Calculated properties

According to r²SCAN+D3(BJ), C₂N₄O₄Te₃ (space group C2/c) has an average volume per atom of 17.5 Å³/atom. According to PBEsol, FeIr₂ (space group P3̄m1) (moments aligned ↑↑↓) (remark: doubtful) has an energy referenced to the calculation started from parallel spins of -16.19 meV per Fe atom. At the MACE-MPA-0 (machine-learned potential) level, Eu₂NiCuAs₂ (space group P6̄m2) shows a Voigt–Reuss–Hill shear modulus of 37.54 GPa, a Young's modulus E in the Hill approximation of 94.74 GPa, an elastic tensor component C11 of 143.0 GPa, an elastic tensor component C12 of 55.74 GPa, an elastic tensor component C13 of 33.24 GPa and an elastic tensor component C33 of 89.51 GPa. According to PBEsol, Sc4As2SbSe (space group P2/m) (+3.6% biaxial strain in the (001) plane, other dimensions held) has a density of states N(E) averaged over approximately EF ± 0.2 eV of 0.319 states/eV per atom, an energy difference ΔE with respect to the unstrained lattice of 30.66 meV atom⁻¹ and a ⟨σ∥⟩ (tension positive) of 6.160 GPa. According to r2SCAN, Ga₂Al₂NP₃ (space group P3m1) has a mh* (harmonic average over directions) of 0.342 m0. According to DD-RSH-CAM, CuC₂N₃ (space group Cmcm) has a theoretical band-gap energy of 4.60 eV. At the r²SCAN+D3(BJ) level, Si₂HCl₅ (space group P2₁/c) ([001] axis strained uniaxially by +2.4%) (remark: doubtful) shows an electron effective mass of 2.24 m0. At the MACE-MPA-0 (machine-learned potential) level, Yb6TaO12 (space group R-3) (remark: doubtful: this method may have relaxed the cell to another structure than the given one) shows an elastic tensor component C44 of 29.09 GPa. According to r2SCAN, Pb3HgSSe3 (space group Pm) has a formation enthalpy of -0.44 eV per atom. At the HSE06 level, Al₃SiCP₂N (space group Cm) shows a theoretical band-gap energy of 0.68 eV. At the r2SCAN level, IrRh3 (space group Pm-3m) shows a unit-cell parameter a of 3.815 Å, a density of 14.97 g/cm³ and a ⟨dNN⟩ of 2.698 Å. At the r²SCANh level, polar orthorhombic ZrO₂ (biaxial ε∥ = +3%, (010) plane) shows a theoretical band-gap energy of 5.30 eV. When unstrained ZrO2 (phase not stated) is measured, the band gap is 5.8 eV (indirect). At the SCAN+rVV10 level, NiO (space group Pm3̄m) (remark: not the ground state) shows an average volume per atom of 8.6 Å³/atom. Experiment gives NiO (Fm-3m) a volume of 9.12 Å³/atom (diffraction). According to HSE06, Nb₃TaMo₄ (space group P4/mmm) has an average volume per atom of 16.4 Å³/atom. According to r²SCAN+rVV10, PtTi₂Se₂Te₄ (space group P6̄m2) has a density of states N(E) averaged over approximately EF ± 0.2 eV of 0.591 states/eV per atom. At the PET-MAD-S 1.6 (machine-learned potential) level, cubic perovskite SrTaO3 (space group Pm-3m) (+4.5% biaxial strain in the (110) plane) shows an average volume per atom of 13.7 Å³/atom. At the PBEsol level, SnBi₂ZrO₆ (space group R3) shows a theoretical band-gap energy of 1.48 eV. According to MACE-MPA-0 (machine-learned potential), NbRh₂Al₆ (space group Fmmm) has an average volume per atom of 14.7 Å³/atom. According to GFN1-xTB (tight binding), Nb₁₅Co (space group Cmmm) ([010] axis strained uniaxially by +0.8%) has an average volume per atom of 18.5 Å³/atom. At the PBEsol level, Cs₃AsO₄ (space group Imm2) shows a formation enthalpy of -1.73 eV per atom. Experimentally, Cs3AsO4 (phase not stated) has a formation enthalpy of -1668.5 kJ/mol (298.15 K). At the WC level, hexagonal close-packed Mn (HCP input structure, pressure 10 GPa) shows an average volume per atom of 10.1 Å³/atom. As measured, Mn (I-43m) at ambient pressure has a volume of 12.20 Å³/atom (diffraction). According to LDA, Sc₅SiTe₄ (space group I4/m) (biaxial ε∥ = +3%, (001) plane) has a theoretical band-gap energy of 0.00 eV. According to r²SCAN+D3(BJ), VZrPt₂S₈ (space group P3m1) (under 1 GPa) has a net magnetization of 0.09 μB/atom. At the r2SCAN level, In₂Ga₂N₃As (space group P3m1) ([0001] axis strained uniaxially by -1.6%) shows a density of states N(E) averaged over approximately EF ± 0.2 eV of 0.061 states/eV per atom, an energy difference ΔE with respect to the unstrained lattice of 2.464 meV atom⁻¹ and a σ_uniaxial (tensile > 0) of -3.042 GPa.